| Compound | Space group | Case | Functional | Calculated band gap [eV] | experimental value |
|---|---|---|---|---|---|
| Mo4S5TeSe2 | Pm | - | GGA-PBE | 0.45 | - |
| NbRu3Ta2 | P4/mmm, No. 123 | - | PW91 | 0.00 | - |
| (001)-oriented rock salt scandium nitride surface | - | 6.8 Å film | PBE0 | 1.91 | bulk ScN (rock salt, Fm-3m): band gap = 1.2 eV (ARPES) |
| HfS2 | - | sheet | WC | 1.08 | - |
| Bi2GeSe2Te2 | R3m, No. 160 | - | HSE | 0.82 | - |
| (110)-oriented tetragonal silver thiogallate surface | - | 10.0 Å film | PBE+D3(BJ) | 1.90 | bulk AgGaS2 (I-42d): band gap = 2.73 eV (direct) |
| VTaO4 | Cmmm | - | r²SCAN | 0.00 | - |
| Pt3Se4Te2 | P3m1, No. 156 | two-dimensional structure, 2 layers | LDA | 0.00 | - |
| (010)-oriented HfO8Ti2Zr surface | Imm2, No. 44 | 10.1 Å film | GGA-PBEsol | 1.82 | - |
| (001)-oriented B27 titanium monosilicide surface | - | 19.9 Å film | r²SCAN | 0.00 | bulk TiSi (Pnma): band gap = 0 eV (metallic, no gap) |
| AgCl | P63mc | - | GGA-PBE | 1.20 | AgCl (Fm-3m): band gap = 3.2 eV (indirect) |
| (001)-oriented α-lead(II) fluoride surface | Pnma, No. 62 | 11.7 Å film | HSE06@PBE | 5.65 | bulk PbF2 (phase not stated): band gap = 5.8 eV (300 K) |